| Compound | Symmetry | System | Functional | Calculated E_g [eV] | observed |
|---|---|---|---|---|---|
| NiRuF₆ | #148 | - | r²SCAN+rVV10 | 0.60 | - |
| Cs₂Si₂S₅ | #121 | - | DD-RSH-CAM with spin-orbit coupling | 5.10 | - |
| Ti₂Mn₄Pd₂Au | #139 | - | r²SCAN | 0.00 | - |
| SrAu₂Si₂ | #139 | - | PBE | 0.00 | - |
| Ta₃Ni₆Si₂ | #229 | - | r²SCAN | 0.00 | - |
| BeHCl | #20 | - | HSE06 | 6.77 | - |
| LaHg₂ | #191 | NM calculation | r²SCAN | 0.00 | - |
| CaHgO₂ | #166 | - | HSE06 | 3.84 | - |
| CdTeO₃ | #39 | - | r²SCAN+rVV10 | 3.20 | CdTeO3 (phase not stated): band gap 3.9 eV (direct) |
| stishovite (SiO₂) | #136 | - | DD-r²SCANH | 10.11 | optical gap 8.75 eV (single crystal, 290 K, optical absorption threshold) |
| Mg₃Zr₂F₁₄ | #12 | - | HSE06 | 7.30 | - |
| LuRuCdH₆ | #160 | - | PBEsol | 0.00 | - |